Computed values

Compound	Symmetry	Case	Method	Volume per atom [Å³ per atom]	measured
TiSi3C4	Amm2	+2% biaxial strain in the (001) plane	r2SCAN	11.3	-
Pd4Se	P-421c, tetragonal	+2.4% [001] uniaxial strain	r2SCAN	15.9	-
AgMg2AlTe4	I-42m, tetragonal	pressurized to 1.5 GPa	r2SCAN	31.2	-
SiGe	P-3m1	-	r2SCAN	21.3	-
In3Al2As5	R3m, rhombohedral	pressurized to 3 GPa	SevenNet-l3i5+D3(BJ) (machine-learned potential)	25.1	-
Ni2PdS4	Cmmm, orthorhombic	pressurized to 3 GPa	PBEsol	14.5	-
Al2NP	P-4m2, tetragonal	-	r2SCAN	14.8	-
NbFeNiIn	Imm2	-	PBEsol	14.3	-
Pt2Si	I4/mmm	+1% uniaxial strain along [001]	r²SCAN+SOC	15.5	unstrained Pt2Si (I4/mmm): volume = 15.49 Å³/atom (diffraction)
Hf4N	Cmmm, orthorhombic	-	r2SCAN	18.5	-
MgCd7C4	P-43m, cubic	-	MACE-MPA-0 (machine-learned potential)	16.9	-
M'-type yttrium orthotantalate	-	+2% equibiaxial strain in (100)	r2SCAN	12.6	unstrained YTaO4 (P2/c): volume = 12.22 Å³/atom (diffraction)